Computed values

AM05 predicts that ordered AlAs₀.₅P₀.₂₅Sb₀.₂₅ (I4̄) has a mean atomic volume of 23.8 Å^3/atom.
r2SCAN meta-GGA gives ordered LaRuSi₀.₇₅Ge₀.₂₅ (I4mm) (P = 0.5 GPa) a mean atomic volume of 21.6 Å^3/atom.
r2SCAN meta-GGA gives YAlO3 (Pnma) a lowest optical phonon frequency at Γ (imaginary shown as negative) of 130.3 1/cm, an orientationally averaged electronic relative permittivity ε_r,∞ of 3.845 and a directionally averaged long-wavelength refractive index of 1.961. Experimentally, it has an electronic permittivity of 3.7 (orthorhombic distorted perovskite (Pbnm), single crystal, along c, 300 K, spectroscopic ellipsometry) and a refractive index of 1.97 (mean index).
HSE06+BSE predicts that ZrO₂ (zirconia) (P4₂/nmc) has a binding energy E_b of the lowest-energy direct exciton of 0.453 eV, a lowest bright exciton energy of 5.402 eV and a refractive index at 589 nm including excitonic effects of 2.272. In experiments on ZrO2 (tetragonal, P42/nmc), the refractive index is 2.05 (film, visible region, approximate).
r2SCAN+D3(BJ) gives Sn₃S₂Se₄ (Cm) ((001) in-plane biaxial strain of +1%) a longest S bond length in the first coordination shell of 2.621 angstrom and a (001) out-of-plane strain of -0.752 %.
HSE06 hybrid DFT predicts that ordered Ga₀.₅Al₀.₅N (P4̄m2) ((001) in-plane biaxial strain of +0.8%) has a computed minimum direct energy gap of 4.069 eV, a ΔE vs. the undeformed cell of 1.217 meV atom⁻¹ and a mean in-plane stress (negative in compression) of 2.188 GPa.
rev-vdW-DF2 predicts that IrB₂ (iridium diboride) (P6₃/mmc) has a DOS near E_F (about ±0.2 eV) of 0.400 states/eV per atom.
r2SCAN meta-GGA predicts that ordered K₀.₄Na₀.₆H (C2/m) has a computed energy gap of 3.74 eV.
HSE06 hybrid DFT gives hexagonal tantalum diboride ((101̄0) in-plane biaxial strain of +2.4%) a mean atomic volume of 9.4 Å^3/atom. When unstrained TaB2 (P6/mmm) is measured, the volume is 8.98 Å³/atom (diffraction).
r2SCAN meta-GGA gives TiN (titanium nitride) (P6₃/mmc) (initial structure: NiAs type) a mean atomic volume of 9.8 Å^3/atom. Experiment gives TiN (Fm-3m) a volume of 9.49 Å³/atom (diffraction).
DFT (PBEsol) predicts that TiVGe2Si2 (F222) has a DOS near E_F (about ±0.2 eV) of 0.352 states/eV per atom, a G_Hill of 115.5 GPa, an aggregate Young's modulus Y (VRH) of 276.6 GPa, a Drude plasma energy ħω_p averaged over directions of 3.768 eV, an orientation-averaged ρλ product of 19.22 10⁻¹⁶ Ω m² and a ν_H of 0.197.
HSE06 hybrid DFT gives Y2Rh4AlGa3 (Amm2) an enthalpy of formation of -1.03 eV per atom.
SevenNet-0 (machine-learned potential) gives Pb4SSe2Te (R3m) (at 6 GPa) a lowest optical phonon frequency at Γ (imaginary shown as negative) of 41.33 1/cm.
r2SCAN meta-GGA gives Ni₅Al₃ intermetallic (Cmmm) ((100) in-plane biaxial strain of +2%) a longest Ni bond length in the first coordination shell of 2.853 angstrom and a (100) out-of-plane strain of -3.084 %.
EAM (force field) gives TaCu₂ intermetallic (I4/mmm) a mean atomic volume of 13.5 Å^3/atom.
DFT-LDA gives NiAuPb2 (P-3m1) (-3.6% biaxial strain in the (10-10) plane, other dimensions held) a DOS near E_F (about ±0.2 eV) of 0.496 states/eV per atom, an average electron speed at the Fermi level of 7.584 10⁵ m/s, a ΔE vs. the undeformed cell of 42.99 meV atom⁻¹ and a mean in-plane stress (negative in compression) of -9.919 GPa.
r2SCAN meta-GGA gives Sc₃GaO (scandium gallium oxide) (Pmmm) a mean atomic volume of 16.8 Å^3/atom.
HISS predicts that ZrRhAu₂ intermetallic (P4/mmm) has a mean atomic volume of 17.0 Å^3/atom.
MACE-MPA-0 (machine-learned potential) predicts that TiAuAl intermetallic (P6̄2m) has an elastic stiffness c44 of 67.27 GPa, a ν_H of 0.337, a polycrystalline P-wave velocity of 4.771 km/s, a transverse wave speed c_T in a polycrystalline solid of 2.365 km/s and a Debye characteristic temperature from elastic data of 308.9 K.
v2-sregTM gives Gd₂MnFe₂ intermetallic (Immm) a computed energy gap of 0.00 eV.
DFT (PBEsol) predicts that BaAg₂AlS₄ (barium silver aluminum sulfide) (I222) has a lowest optical phonon frequency at Γ (imaginary shown as negative) of 46.71 1/cm.
PET-MAD-S 1.6+D3(BJ) (machine-learned potential) predicts that GaAlTe₃ (gallium aluminum telluride) (Cc) has a bulk modulus K of 29 GPa.
DFT (PBEsol) predicts that TaZrN2 (Pmc21) has a Debye characteristic temperature from elastic data of 378.6 K.
r2SCAN meta-GGA predicts that Ti₃GeTe₈ (P2) has a DOS near E_F (about ±0.4 eV) of 0.583 states/eV per atom and a highest Gamma-point phonon wavenumber of the calculated cell of 252.6 1/cm.
r2SCAN+rVV10 gives ZnPtGe₄N₄ (P4₂/mcm) (remark: doubtful: it relaxed to a cell whose proportions differ from the given one's by over 8%) a m_h* (harmonic average over directions) of 1.594 mₑ.
v2-sregTM gives Heusler Co₂MnSi (Fm3̄m) (biaxially strained by +4.5% in the (110) plane, cell otherwise fixed) a net spin moment of 1.25 μB per atom. When unstrained Co2MnSi (L2_1 full Heusler, Fm-3m) is measured, the saturation moment per atom is 1.268 μB (4 K, neutron diffraction).
GFN1-xTB (tight binding) predicts that In₅Ga₂P₇ (indium gallium phosphide) (R3m) has a mean atomic volume of 25.2 Å^3/atom.
HSE06 hybrid DFT predicts that ordered Sr₀.₅Ca₀.₅Sc₂O₄ (F4̄3m) ((110) in-plane biaxial strain of +0.75%) has a mass density of 3.740 g/cc, an avg. NN distance r_NN of 2.152 angstrom, a d_min(Sr–first shell) of 2.307 angstrom, a longest Sr bond length in the first coordination shell of 2.313 angstrom and a (110) out-of-plane strain of -0.656 %.
HSEsol predicts that SrCaMgGa intermetallic (F4̄3m) has a computed energy gap of 0.00 eV.
r2SCAN meta-GGA predicts that Ca₂AuGa₃ intermetallic (Cm) has a DOS near E_F (about ±0.2 eV) of 0.395 states/eV per atom.
MVS gives BaIn2TeSe3 (C2) (-3% biaxial strain in the (100) plane) a computed minimum direct energy gap of 2.572 eV.
optPBE-vdW gives BaAuIn₃ intermetallic (I4mm) ((110) in-plane biaxial strain of -2%) a computed energy gap of 0.00 eV.